DFT results

crystal & space group & case & theory & remark & result & measured \\
\hline
V4CdC2 & P-3m1 & face: (1 0 5) & DFT-r2SCAN & - & share of the equilibrium shape on {105} 29 % & - \\
HP-Bi₂O₃ & - & - & DFT-r2SCAN & - & energy of formation -1.25 eV per atom & Bi2O3 (monoclinic, P21/c): formation enthalpy -574 kJ/mol (298 K) \\
trigonal Tl₃₁Cu(P₂O₇)₈ & P3 & - & DFT-r2SCAN & - & energy of formation -1.77 eV per atom & - \\
cubic Ag₃SO₄ & Fm-3m & N on the O site (NO) & r²SCAN, against HSE06's band edges & - & dopant acceptor level above the valence-band top 1.62 eV; defect's deepest level, from the nearer band edge 1.62 eV & - \\
orthorhombic PbCdI₄ & Pnma & ion: Mn2+ & a hybrid's calculation of manganese's light (HSE06 ΔSCF on r²SCAN+U's structure, scaled to measurement) & - & energy of Mn²⁺'s emission 2.1 eV & - \\
K12Zn6OTe11 & Cm & - & r²SCAN+rVV10 & - & bulk modulus 21 GPa & - \\
orthorhombic MnNiSi & Pnma & - & DFT-r2SCAN & - & bulk modulus 156 GPa & - \\
monoclinic Al₂Se₃ & Cc & - & DFT-HSE06 & - & calculated band gap 3.05 eV & band gap 3.1 eV \\
GaAl4As5 & P21 & - & r²SCAN+rVV10 & - & bulk modulus 77 GPa & - \\
monoclinic CdIn₃₅Bi₃₅O & Pm & - & r²SCAN+rVV10 & - & density 8.72 g/cm³; energy above competing phases 39 meV/atom; cohesive energy 2.63 eV/atom; states at Fermi level 0.23 per eV per atom & - \\
orthorhombic SrTi₂O₅ & Pbam & - & DFT-r2SCAN & - & calculated band gap 3.06 eV & - \\
hexagonal V₁₈Te₁₇ & P-6m2 & - & r²SCAN+rVV10 & - & energy of formation -0.54 eV per atom & - \\
tetragonal ordered Mg₀.₅Cd₀.₅Te & P-4m2 & - & r²SCAN+rVV10 & - & density 5.19 g/cm³; energy above competing phases 101 meV/atom; cohesive energy 2.71 eV/atom & - \\
tetragonal HoOCl & P4/nmm & - & derived from a search for surface states (r²SCAN+rVV10) & 4f levels left out & share of the crystal's semilocal gap that the face keeps 97 % & - \\
HfTi2Hg4 & I4mm & - & DFT-r2SCAN & - & energy of formation -0.07 eV per atom & - \\
hexagonal Hf₄Ta₂Sn₃C₄ & P6₃/mmc & (0001) surface plane & DFT-r2SCAN & - & work function 5.06 eV & - \\
Sr4UON4 & I4/m & - & DFT-r2SCAN & - & bulk modulus 88 GPa & - \\
Co2GaAl & Fm-3m & - & DFT-r2SCAN & - & volume 11.5 Å³ per atom & - \\
hexagonal ErNi₄B & P6/mmm & - & DFT-r2SCAN & - & volume 11.9 Å³ per atom & - \\
orthorhombic Sc₂Mo₃O₁₂ & - & - & DFT-HSE06 & - & calculated band gap 5.14 eV & - \\
CsZr3N4 & R-3m & - & r²SCAN+rVV10 & - & share of the equilibrium shape on its main form of face 63 %; elongation of the equilibrium shape 1; sphericity of the equilibrium shape 0.59; formation energy of a 5 nm particle -1.515 eV per atom & - \\
cubic Lu₃Zr₁₃C₁₄ & Pm-3m & - & DFT-r2SCAN & - & shear modulus 138 GPa; Young's modulus 334 GPa & - \\
rhombohedral BaCN₂ & R-3m & (01-12) surface plane & DFT-r2SCAN & - & surface energy 0.32 J/m² & - \\
orthorhombic V₂O(BO₃) & Pnma & - & DFT-r2SCAN & - & net moment 0.00 μB per atom & - \\